Calculated properties

Formula  Space group  System  Functional  Remark  Result  experiment
SnZnKCs  #40  neutral missing Zn atom, 32 atoms/cell  r2SCAN50  -  calculated widest gap near the Fermi level 2.329 eV; calculated gap between filled and empty levels 2.329 eV  -
ZnAg2SiS4  #7  Te-for-S substitution (site 4 of 4), 1-in-16 replacement  HSE06 hybrid DFT  -  calculated widest gap near the Fermi level 2.660 eV; calculated gap between filled and empty levels 2.660 eV  undoped ZnAg2SiS4 (monoclinic, Pc): band gap = 3.28 eV (direct)
CsNbCl6 (cesium hexachloroniobate(V))  #166  Ta-for-Nb substitution, 1-in-4 replacement  HSE06 hybrid DFT  -  calculated widest gap near the Fermi level 3.252 eV; calculated gap between filled and empty levels 3.252 eV  -
tetragonal zircon bismuth vanadate  #141  P-for-Bi substitution, 1-in-6 replacement  MGGAC  -  calculated widest gap near the Fermi level 2.381 eV; calculated gap between filled and empty levels 2.381 eV  -
BaN3Cl  #11  neutral Ar at an interstitial site, 30 atoms/cell  HSE06 hybrid DFT  -  calculated widest gap near the Fermi level 5.439 eV; calculated gap between filled and empty levels 5.439 eV  -
CaAl2O4 (monocalcium aluminate)  #11  Pt-for-Al substitution (site 2 of 2), 12.5% Pt substitution  HSE06 hybrid DFT  doubtful  calculated widest gap near the Fermi level 2.581 eV  -
pyrochlore Mn2Sc2O7  -  Y-for-Sc substitution, 1-in-8 replacement  HISS  -  calculated widest gap near the Fermi level 3.425 eV; calculated gap between filled and empty levels 3.425 eV; net spin moment of the cell 24 μB; largest spin moment on one atom 2.820 μB  -
CuBa4NaC2O10  #121  neutral missing O atom (site 1 of 3), 36 atoms/cell  HISS  -  calculated widest gap near the Fermi level 2.285 eV; calculated gap between filled and empty levels 2.285 eV  -
BiPbCsCl6  #149  -  MN15  -  calculated widest gap near the Fermi level 6.247 eV; calculated gap between filled and empty levels 6.247 eV  -
Ca2NI  P63/mmc  -  DSH  -  calculated widest gap near the Fermi level 3.979 eV; calculated gap between filled and empty levels 3.979 eV  -
HgSnSe  P3m1  -  HSE06 hybrid DFT  -  calculated widest gap near the Fermi level 0.350 eV; calculated gap between filled and empty levels 0.350 eV  -
ScPb2BiO6  P21/c  neutral Bi vacancy, 40-atom cell  HSE06 hybrid DFT  -  calculated widest gap near the Fermi level 0.510 eV; calculated gap between filled and empty levels 0.000 eV  -
wurtz-stannite CdAg2SiS4  -  Sb-for-Si substitution, 1-in-4 replacement  B3PW91  doubtful  calculated widest gap near the Fermi level 1.068 eV  undoped CdAg2SiS4 (Pmn21): band gap = 2.56 eV (powder, diffuse reflectance)
ordered Pb2SnSe0.5Te2.5  #156  Sb-for-Sn substitution (next to 3 Se and 3 Te), 1-in-6 replacement  HSE06 hybrid DFT  -  calculated widest gap near the Fermi level 0.668 eV; calculated gap between filled and empty levels 0.000 eV  -
CuAgAsO4  #82  -  B3LYP  -  calculated widest gap near the Fermi level 2.433 eV; calculated gap between filled and empty levels 2.433 eV; largest spin moment on one atom 0.718 μB  -
Ga5AuTe8  #5  -  HSE06 hybrid DFT  -  calculated widest gap near the Fermi level 0.620 eV; calculated gap between filled and empty levels 0.620 eV  -
Hg2Cd6PS7  #35  dopant pair: middle  LC-ωPBE  -  calculated widest gap near the Fermi level 2.275 eV; calculated gap between filled and empty levels 0.000 eV; largest spin moment on one atom 0.468 μB  -
Zn3BeS2Se2  #35  -  DFT (PBEsol)  -  calculated widest gap near the Fermi level 2.107 eV; calculated gap between filled and empty levels 2.107 eV  -
Au3Na2KP2  #166  As-for-P substitution, 1-in-16 replacement  r2SCANh  -  calculated widest gap near the Fermi level 0.990 eV; calculated gap between filled and empty levels 0.990 eV  -
ordered In0.25Al0.75P0.5Sb0.5  #160  -  HSE12s  -  calculated widest gap near the Fermi level 1.153 eV; calculated gap between filled and empty levels 1.153 eV  -
MnCs3H5  #140  neutral Li at an interstitial site, 36 atoms/cell  r2SCAN+rVV10  -  calculated widest gap near the Fermi level 1.727 eV; calculated gap between filled and empty levels 0.031 eV  -
MgRb2Cl2I2  #139  -  HSE06 hybrid DFT  -  calculated widest gap near the Fermi level 4.625 eV; calculated gap between filled and empty levels 4.625 eV  -
SnIn2SrO6  #146  Ca-for-Sr substitution, 1-in-4 replacement  B1WC  -  calculated widest gap near the Fermi level 2.835 eV; calculated gap between filled and empty levels 2.835 eV  -
GaCuSi2O6  #146  neutral Cu-on-Ga antisite defect, 40 atoms/cell  r2SCAN+rVV10  -  calculated widest gap near the Fermi level 1.736 eV; calculated gap between filled and empty levels 0.000 eV  -
Ti3GeO8  #3  P-for-O substitution (site 4 of 4), 1-in-32 replacement  HSE06 hybrid DFT  -  calculated widest gap near the Fermi level 1.913 eV; calculated gap between filled and empty levels 0.000 eV  -
Sn5S6Se4  -  As substituting for S (site 2 of 3) in a sheet, 1 in 12  DFT-LDA  -  calculated widest gap near the Fermi level 0.669 eV; calculated gap between filled and empty levels 0.000 eV  -
antifluorite magnesium germanide  #225  Hf-for-Mg substitution, 1-in-16 replacement  HSE03  doubtful: the moment doesn't fit the electron count, so bands are partly filled on this k-mesh  calculated widest gap near the Fermi level 0.606 eV; calculated gap between filled and empty levels 0.000 eV; net spin moment of the cell 0.750 μB; largest spin moment on one atom 0.290 μB  undoped Mg2Ge (antifluorite, Fm-3m): band gap = 0.54 eV (298 K, indirect)
Cd6SSeTe4  P3m1  neutral Cd vacancy (site 6 of 6), 36-atom cell  DFT (PBEsol)  doubtful: the moment doesn't fit the electron count, so bands are partly filled on this k-mesh  calculated widest gap near the Fermi level 0.701 eV; calculated gap between filled and empty levels 0.000 eV  -
ordered CsLaS0.5Se1.5  #156  As-for-Se substitution (site 2 of 3), 8.33% As substitution  PBEsol+D3  -  calculated widest gap near the Fermi level 1.537 eV; calculated gap between filled and empty levels 0.000 eV  -
KIBr2  R-3m  Se substituting for Br, 1 in 14  HSE06 hybrid DFT  -  calculated widest gap near the Fermi level 1.464 eV; calculated gap between filled and empty levels 1.112 eV; net spin moment of the cell 1 μB; largest spin moment on one atom 0.419 μB  -
Pt3Rb2S4  #69  O-for-S substitution, 1-in-16 replacement  DD-RSH-CAM  -  calculated widest gap near the Fermi level 3.258 eV; calculated gap between filled and empty levels 3.258 eV  -
ordered In0.25Ga0.25Al0.5N  #156  -  DSH  -  calculated widest gap near the Fermi level 2.644 eV; calculated gap between filled and empty levels 2.644 eV  -